DFT results

PBEsol predicts that cubic ScZrNi₂ intermetallic (Fm3̄m) has a K0 of 137 GPa. r2SCAN gives rhombohedral gallium (R3̄m) (non-spin-polarized) a V/N of 19 Å^3/atom. In the lab, Ga (Cmcm) shows a volume of 18.68 Å³/atom (257 K, diffraction).